Simulation summary

Crystal; Space group; System; Method; Remark; Result; observed
Zn2In2S5; R3m; -; revTPSS; -; volume 22.2 Å³ per atom; volume = 22.00 Å³/atom (diffraction)
M'-YTaO4; P2/c; -; DFT (PBEsol); -; volume 12.1 Å³ per atom; volume = 12.25 Å³/atom (diffraction)
CsAg5Te3; P4_2/mnm; -; r2SCAN meta-GGA; -; volume 28.0 Å³ per atom; volume = 27.51 Å³/atom (diffraction)
monoclinic NiP2; -; -; revPBE+D3; D3 may have made this false; volume 13.7 Å³ per atom; volume = 14.50 Å³/atom (diffraction)
ceria (CeO2); -; -; r²SCAN+D3; -; "isotropic shear modulus 80.4 GPa; isotropic Young's modulus 212 GPa; isotropic Poisson's ratio 0.319; elastic constant C11 369 GPa; elastic constant C12 108 GPa; elastic constant C13 108 GPa"; shear modulus = 82.7 GPa (cubic fluorite, ceramic, ultrasonic shear sound speed and XRD density), Young's modulus = 215 GPa (polycrystal, nanoindentation), Poisson's ratio = 0.3 (fluorite), C11 = 403 GPa (Brillouin scattering), C12 = 105 GPa (Brillouin scattering)
AlB2-type HfB2; -; -; PBEsol, Reuss's bound at 300 K, on the crystal relaxed again in that; -; bulk modulus 253 GPa; bulk modulus = 282 GPa (powder, radial X-ray diffraction under pressure)
A-type Pr2O3; P-3m1; -; DFT (PBEsol); -; volume 15.6 Å³ per atom; Pr2O3 (P321): volume = 15.40 Å³/atom (diffraction)
tetragonal TlInTe2; I4/mcm; -; B3LYP; -; "lattice constant a 9.016 Å; lattice constant c 7.476 Å"; a = 8.494 Å
Pb2Nb2O3(SeO3)4; C2/c; -; vdW-DF2; -; energy of formation -1.65 eV per atom; -
fluorite-type LuH2; Fm-3m; -; HSE06 hybrid DFT; -; Debye temperature 396 K; Debye temperature = 361 K
B1 LiBr; -; -; DFT-LDA; -; "isotropic shear modulus 21.9 GPa; isotropic Young's modulus 53.8 GPa; isotropic Poisson's ratio 0.231; elastic constant C11 62.0 GPa; elastic constant C12 18.9 GPa; elastic constant C13 18.9 GPa"; shear modulus = 14.7 GPa (rock salt, 300 K, Hill average of single-crystal elastic constants, ultrasonic pulse), Young's modulus = 37.67 GPa (NaCl structure, polycrystal, 298 K, Voigt-Reuss-Hill average of single-crystal constants, from single-crystal elastic constants), Poisson's ratio = 0.267 (single crystal, 300 K), C11 = 39.4 GPa (single crystal, 298 K), C12 = 18.8 GPa (single crystal, 298 K)
Zr3Al; Pm-3m; -; vdW-DF2; -; spin moment of Zr 0.00 μB; -
Fe2As; P4/nmm; -; optB86b-vdW; -; "longitudinal speed of sound 5.02 km/s; transverse speed of sound 2.19 km/s; Debye temperature 314 K"; Debye temperature = 296 K (polycrystal, calorimetric, low-temperature specific heat)
LuCd4O(BO3)3; Cm; -; vdW-DF2; -; energy of formation -2.25 eV per atom; -
wurtzite CdS; -; on the r2SCAN+rVV10 structure; r²SCAN+rVV10 with independent particles and G0W0's gap, at 589 nm; -; "refractive index 2.39; birefringence 0.00710"; refractive index = 2.506 (greenockite, at 589 nm), size of the birefringence = 0.023 (cadmium yellow pigment)
C14 Laves phase TiCr2; -; -; vdW-DF2; -; bulk modulus 180 GPa; bulk modulus = 159 GPa (C14)
B1 NaI; -; -; r²SCANh; -; "elastic constant C33 35.2 GPa; elastic constant C44 8.1 GPa; elastic constant C66 8.1 GPa"; C44 = 7.33 GPa (cubic, single crystal)
antifluorite Li2Te; Fm-3m; -; revPBE+D3; -; energy of formation -1.06 eV per atom; formation enthalpy = -85 kcal/mol (298 K)
Tl3VS4; I-43m; on the r2SCAN+rVV10 structure; r²SCANh; -; calculated band gap 2.70 eV; band gap = 1.76 eV (cubic, photoconductivity)
C15 HfV2; -; -; vdW-DF3-opt2; -; energy of formation 0.03 eV per atom; -
sillenite-type Bi12SiO20; -; -; vdW-DF-cx; -; lattice constant a 10.069 Å; a = 10.104 Å (sillenite, single crystal)
defect chalcopyrite HgIn2Se4; -; on the r2SCAN+rVV10 structure; HSE06 hybrid DFT; -; calculated band gap 1.42 eV; band gap = 1.58 eV (experimental column of Table 2)
hcp Tm; P63/mmc; -; PBE+D3; -; "longitudinal speed of sound 3.08 km/s; transverse speed of sound 1.85 km/s; Debye temperature 198 K"; longitudinal speed of sound = 3.009 km/s (293 K), transverse speed of sound = 1.77 km/s, Debye temperature = 200 K (0 K, from elastic constants)
BeSO4; I-4; -; HSEsol; -; calculated least direct gap 9.31 eV; -